Simulation summary

Mn1 Ni1 S2 (R-3m), transition: Curie by r2SCAN fit to orders, mean field → mean-field Curie temperature from energy mapping 815 K
Co1 Fe4 Mn1 O8 (F-43m), transition: Curie by r2SCAN+U fit to orders → mean-field Curie temperature from energy mapping 608 K
CsFeO2 (P63mc), transition: Curie by r2SCAN+U fit to orders, mean field → mean-field Curie temperature from energy mapping 1404 K
CdVO3 (Pnma), transition: Curie by r2SCAN fit to orders → mean-field Curie temperature from energy mapping 86 K, paramagnetic Curie temperature θp by total-energy mapping of magnetic orders 86 K, spin-wave bandwidth (total-energy mapping method) 73 meV, spin-wave stiffness constant from a fit to the energies of magnetic configurations 74 meV Å²; vs lab value: Curie-Weiss temperature = 46 K (from the magnetic susceptibility, on a polycrystal)
Cr1 Cs2 O3 (C2/c), transition: Curie by r2SCAN+U fit to orders, mean field → mean-field Curie temperature from energy mapping 123 K
La1 Mn1 Ni1 O6 Y1 (P-1), transition: Curie by r2SCAN fit to orders, mean field → mean-field Curie temperature from energy mapping 241 K
Cr2 O6 V1 (Pna21), transition: Curie by r2SCAN+U fit to orders → mean-field Curie temperature from energy mapping 812 K, paramagnetic Curie temperature θp by total-energy mapping of magnetic orders 739 K, spin-wave bandwidth (total-energy mapping method) 315 meV
Rb2CrCl4 (dirubidium tetrachlorochromate) (Cmce) by r2SCAN+rVV10 fit to orders, mean field → mean-field Curie temperature from energy mapping 491 K